DFT results

## rock salt rubidium bromide
PBE results
remark: without LO-TO splitting
ω_max(Γ): 81 cm^-1
experimental value: RbBr (Fm-3m): highest zone-centre phonon = 88 cm⁻¹ (film, far-infrared transmission)

## hexagonal AlBNAs (P-6m2, no. 187), keeping the AlBNP lattice
rVV10 results
remark: without LO-TO splitting
ω_max(Γ): 1026 cm^-1

## BaSnO3 (Pm-3m), on the lattice of SrSnO3
PW91 results
remark: without LO-TO splitting
ω_max(Γ): 649 cm^-1
experimental value: BaSnO3 (cubic perovskite, Pm-3m): highest zone-centre phonon = 723 cm⁻¹ (single crystal, LO3 mode, flux-grown, far-IR spectroscopy)

## rutile germanium oxide, biaxially strained by +0.5% in the (001) plane
PBEsol results
remark: without LO-TO splitting
ω_max(Γ): 808 cm^-1
experimental value: unstrained GeO2 (rutile, P42/mnm): highest zone-centre phonon = 870 cm⁻¹ (B2g Raman)